Within PET-OMat-S (machine-learned potential), B$_2$AsSb (P$\bar{4}$m2, tetragonal) (+3% shear strain between [100] and [001]) is found to have an E(ε) − E(0) of 5.085 meV per atom and a τ$_{shear}$ of 3.280 GPa.
La$_2$InCuSi$_2$ (P$\bar{6}$m2, hexagonal) was studied in r2SCAN+D4, where its formation energy equals -0.6 eV/atom.
BaCd$_2$S$_3$ (Immm, orthorhombic) was studied in N12, where its atomic volume equals 24 Å³/atom.
Within r2SCAN, MgZn$_5$Te$_6$ (P3m1, trigonal) (+1.6% biaxial strain in the (10-10) plane) is found to have an E(ε) − E(0) of 4.059 meV per atom and a mean in-plane stress σ$_∥$ (positive = tensile) of 1.361 GPa.
Sc$_4$P$_3$S (Cmmm, orthorhombic) was studied in r2SCAN+SOC, where its calculated band gap equals 0.0 eV.
Within LDA, ZrIrRhNi (Pmmm, orthorhombic) is found to have a DOS near E$_F$ (about ±0.2 eV) of 0.927 states/eV per atom and a ⟨v$_F$⟩ of 3.529 10⁵ m/s.
Within MS1, KAgPCl6 (C2) is found to have a DOS near E$_F$ (about ±0.2 eV) of 0.337 states/eV per atom.
Within SevenNet-l3i5 (machine-learned potential), InGaSb (P6$_3$/mmc, hexagonal) is found to have a Voigt–Reuss–Hill shear modulus of 2.62 GPa, an E$_{VRH}$ of 7.70 GPa, an elastic constant C$_{11}$ of 45.76 GPa, an elastic constant C$_{12}$ of 42.42 GPa, an elastic constant C$_{13}$ of 36.99 GPa and an elastic constant C$_{33}$ of 44.28 GPa.
Rb$_3$LiI$_8$ (Cm, monoclinic) was studied in PBEsol, where its lowest zone-center optical phonon frequency (negative if imaginary) equals -108.1 cm⁻¹, its mean electronic dielectric constant ε$_∞$ equals 5.991 and its static refractive index n(0) averaged over directions equals 2.448.
CsKRb$_2$Li$_4$Te$_4$ (I4mm, tetragonal) (-1.5% biaxial strain in the (001) plane) was studied in r2SCAN, where its E(ε) − E(0) equals 1.599 meV per atom and its mean in-plane stress σ$_∥$ (positive = tensile) equals -0.525 GPa.
Within mTASK, LiScRhSb (F$\bar{4}$3m, cubic) is found to have a hole effective mass m$_h$* harmonically averaged over directions of 0.270 m0.
Within HISS, Li2Na2HfTe4 (C222) is found to have a calculated smallest direct gap of 3.818 eV.
CsH$_2$P (Cm, monoclinic) was studied in r2SCAN, where its formation energy equals -0.4 eV/atom.
Within SevenNet-l3i5 (machine-learned potential), KNbO$_3$ (P4mm, tetragonal) (remark: without LO-TO splitting) is found to have a maximum zone-center phonon frequency (no LO-TO splitting) of 631 cm⁻¹. In experiments on KNbO3 (orthorhombic perovskite, Amm2), the highest zone-centre phonon is 602 cm⁻¹ (ceramic, 300 K, Raman scattering).
CdHg4Zn3S8 (R3m) was studied in r2SCAN, where its atomic volume equals 23 Å³/atom.
Sb (C2/m, monoclinic) was studied in HSE06+D3(BJ), where its ω$_{max}$(Γ) of the simulation cell equals 157.1 cm⁻¹.
MgMoRh2 (P4/mmm) was studied in LDA, where its atomic volume equals 14 Å³/atom.
Within PBEsol+DMFT, ZrNi$_2$As$_2$ (I4/mmm, tetragonal) is found to have a largest paramagnetic-state d-shell local moment at long times of 0.040 μ_B, a maximum instantaneous local moment of a d shell of 0.965 μ_B and a quasiparticle mass renormalization of 1.156.
1T-HfSe$_2$ was studied in LDA (VWN), where its calculated band gap equals 0.3 eV. As measured, it has a band gap of 1.13 eV (CdI2 type, indirect, optical absorption).
Within PBEsol+D3(BJ)+SOC, FrCdCl$_3$ (Pm$\bar{3}$m, cubic) is found to have a m$_e$* of 0.24 m0.
Within r2SCAN, Mn8BC3 (P422) (remark: doubtful: the cell and its end members may not have kept one structure) is found to have a ΔE$_{mix}$ vs. I4/mcm Mn$_2$B and I4/mcm Mn$_2$C of 124.8 meV per atom.
Within HSE06, Li2GeSe3 (Imm2) is found to have a maximum first-shell bond length around selenium of 2.639 Å.
Within mBEEF, HfTaB$_4$ (P6/mmm, hexagonal) (on the lattice of HfZrB4) is found to have a DOS near E$_F$ (about ±0.2 eV) of 0.236 states/eV per atom.
MgV2O6 (C2/m) was studied in SCAN0, where its calculated band gap equals 5.0 eV.